DFT results

Crystal; Space group; System; measured; Method; Remark; Result
TaCsI6; C2/c, monoclinic; neutral tantalum vacancy (V_Ta), 32-atom cell; -; GGA-PBEsol; doubtful: the cell, or its vacuum, may be too small for this result; calculated largest gap near EF 0.266 eV
monoclinic scandia; -; platinum on the scandium site (Pt_Sc) (site 3 of 3), 1 in 12; undoped Sc2O3 (cubic, Ia-3): band gap = 6.0 eV; HSE06 hybrid DFT; -; "calculated largest gap near EF 2.336 eV; calculated HOMO-LUMO energy gap ΔEHL 2.336 eV; net spin magnetic moment per cell 1 μB; maximum site-projected spin moment 0.543 μB"
NaRb2P; P6_3/mmc, hexagonal; neutral phosphorus vacancy (V_P), 32-atom cell; -; DD-r2SCANH; doubtful; "calculated largest gap near EF 0.532 eV; calculated HOMO-LUMO energy gap ΔEHL 0.000 eV; net spin magnetic moment per cell 0.500 μB; maximum site-projected spin moment 0.009 μB"
BaLi2SiSSe3; Cm, monoclinic; -; -; r2SCAN meta-GGA; -; "calculated largest gap near EF 2.532 eV; calculated HOMO-LUMO energy gap ΔEHL 2.532 eV"
In7Te10; R32, rhombohedral; gallium on the indium site (Ga_In) (site 3 of 3), 1 in 14; -; PBE0-1/3; -; "calculated largest gap near EF 2.892 eV; calculated HOMO-LUMO energy gap ΔEHL 2.892 eV"
Ge8SSe7; Cm; As substituting for Se (site 1 of 5), 1 in 14; -; HSE06 hybrid DFT; -; "calculated largest gap near EF 1.133 eV; calculated HOMO-LUMO energy gap ΔEHL 0.000 eV"
Mg3Cd2Zn3S8; Pm; Sb substituting for Mg (site 3 of 3), 1 in 6; -; HSE06 hybrid DFT; -; "calculated largest gap near EF 0.726 eV; calculated HOMO-LUMO energy gap ΔEHL 0.457 eV; net spin magnetic moment per cell 1 μB; maximum site-projected spin moment 0.290 μB"
CdAg3KC6N6; P312, trigonal; neutral silver vacancy (V_Ag), 34-atom cell; -; HSEsol; -; "calculated largest gap near EF 2.428 eV; calculated HOMO-LUMO energy gap ΔEHL 0.735 eV; net spin magnetic moment per cell 1 μB; maximum site-projected spin moment 0.210 μB"
Al8P2As3Sb3; Cm; Bi substituting for Sb (site 3 of 3), 1 in 6; -; HISS; -; "calculated largest gap near EF 1.556 eV; calculated HOMO-LUMO energy gap ΔEHL 1.556 eV"
SrAlNbO5; C2/c; neutral Al vacancy, 32-atom cell; -; mBEEF; -; "calculated largest gap near EF 1.876 eV; calculated HOMO-LUMO energy gap ΔEHL 0.310 eV"
Hg3Cd5S4Se4; R3m, rhombohedral; arsenic on the selenium site (As_Se) (site 2 of 4), 1 in 12; -; HSE06 hybrid DFT; -; "calculated largest gap near EF 0.328 eV; calculated HOMO-LUMO energy gap ΔEHL 0.000 eV"
Si5C3; I-42m; -; -; HSE06 hybrid DFT; -; "calculated largest gap near EF 0.865 eV; calculated HOMO-LUMO energy gap ΔEHL 0.865 eV"
Cd2ZnSSe2; P3m1; neutral Se vacancy (site 2 of 4), 36-atom cell; -; r2SCAN+D3(BJ)-ATM; -; "calculated largest gap near EF 1.204 eV; calculated HOMO-LUMO energy gap ΔEHL 1.204 eV"
SnSSe; P6_3mc, hexagonal; -; SnSSe (alloy, P-3m1): band gap = 1.59 eV (nanostructure, diffuse reflectance); DD-RSH-CAM; -; "calculated largest gap near EF 1.717 eV; calculated HOMO-LUMO energy gap ΔEHL 1.717 eV"
metacinnabar (mercury sulfide); -; lead on the mercury site (Pb_Hg), 6.25% Pb; HgS (F-43m): optical gap = 0.54 eV (film, absorption edge from transmission and reflection); r2SCAN meta-GGA; -; "calculated largest gap near EF 0.448 eV; calculated HOMO-LUMO energy gap ΔEHL 0.448 eV"
Ge2As2Te5; P-3m1, trigonal; antimony on the germanium site (Sb_Ge), 12.5% Sb; -; TASK; -; "calculated largest gap near EF 0.332 eV; calculated HOMO-LUMO energy gap ΔEHL 0.000 eV"
SnTi2Sr3O9; P-3m1, trigonal; neutral tin-on-titanium antisite (Sn_Ti), 30-atom cell; -; DD-r2SCANH; -; "calculated largest gap near EF 4.984 eV; calculated HOMO-LUMO energy gap ΔEHL 4.984 eV"
BaSi4O9; P-6c2; -; -; DD-RSH-CAM; -; "calculated largest gap near EF 8.698 eV; calculated HOMO-LUMO energy gap ΔEHL 8.698 eV"
Ag2Cr2O7; P-1; -; -; BLYP; doubtful: a label or description may not fit the structure that was computed; "calculated largest gap near EF 1.419 eV; calculated HOMO-LUMO energy gap ΔEHL 1.419 eV"
Al4Ga4TeSe7; P3m1, trigonal; neutral gallium vacancy (V_Ga) (site 1 of 4), 48-atom cell; -; rVV10; -; "calculated largest gap near EF 0.374 eV; calculated HOMO-LUMO energy gap ΔEHL 0.000 eV"
InSr2SbO6; P2_1/c, monoclinic; -; optical gap = 4.0 eV (roughly, leaving aside a weak absorption at lower energies, at room temperature, by diffuse reflectance, on a powder); HSE06 hybrid DFT; -; "calculated largest gap near EF 3.627 eV; calculated HOMO-LUMO energy gap ΔEHL 3.627 eV"
ordered Ga2Se1.5Te1.5; Cm, monoclinic; -; -; GGA-PBEsol; -; "calculated largest gap near EF 0.631 eV; calculated HOMO-LUMO energy gap ΔEHL 0.631 eV"
IGZO; R3m, rhombohedral; magnesium on the indium site (Mg_In), 1 in 4; undoped InGaZnO4 (R-3m): band gap = 3.27 eV (powder, optical gap); DD-r2SCANH; -; "calculated largest gap near EF 3.183 eV; calculated HOMO-LUMO energy gap ΔEHL 0.000 eV; net spin magnetic moment per cell 1 μB; maximum site-projected spin moment 0.106 μB"
InLaSr2Te4; P2/m, monoclinic; neutral strontium vacancy (V_Sr) (site 1 of 2), 32-atom cell; -; HSE06 hybrid DFT; doubtful: the moment doesn't fit the electron count, so bands are partly filled on this k-mesh; "calculated largest gap near EF 0.219 eV; calculated HOMO-LUMO energy gap ΔEHL 0.000 eV; net spin magnetic moment per cell 1 μB; maximum site-projected spin moment 0.128 μB"
HgCd2Te3; Cm, monoclinic; neutral tellurium vacancy (V_Te) (site 1 of 6), 36-atom cell; -; GGA-PBEsol; -; "calculated largest gap near EF 0.614 eV; calculated HOMO-LUMO energy gap ΔEHL 0.614 eV"
AgCaAsO4; I-4, tetragonal; -; -; EV93; -; "calculated largest gap near EF 2.154 eV; calculated HOMO-LUMO energy gap ΔEHL 2.154 eV"
α-TeO2; P41212; -; optical gap = 3.75 eV (α); HSE06 hybrid DFT; -; "calculated largest gap near EF 4.162 eV; calculated HOMO-LUMO energy gap ΔEHL 4.162 eV"
orthorhombic lanthanum gallate; -; -; band gap = 4.4 eV (orthorhombic perovskite); HISS; -; "calculated largest gap near EF 6.566 eV; calculated HOMO-LUMO energy gap ΔEHL 6.566 eV"
ordered BaSe1.5S0.5; P1, triclinic; -; -; WC; doubtful: differences from other cells or methods may come from unequal k-meshes, smearings or other settings; "calculated largest gap near EF 0.758 eV; calculated HOMO-LUMO energy gap ΔEHL 0.758 eV"
Zn7CdS6Te2; P3m1, trigonal; -; -; DD-r2SCANH; -; "calculated largest gap near EF 1.511 eV; calculated HOMO-LUMO energy gap ΔEHL 1.511 eV"
alpha-BaZrP2O8; C2/m; F substituting for O (site 3 of 3), 1 in 24; -; HSE06 hybrid DFT; -; "calculated largest gap near EF 4.755 eV; calculated HOMO-LUMO energy gap ΔEHL 1.472 eV; net spin magnetic moment per cell 1 μB; maximum site-projected spin moment 0.463 μB"
Ga5Al2P7; R3m; neutral Ga vacancy (site 5 of 5), 42-atom cell; -; HSE06 hybrid DFT; -; "calculated largest gap near EF 1.167 eV; calculated HOMO-LUMO energy gap ΔEHL 0.000 eV"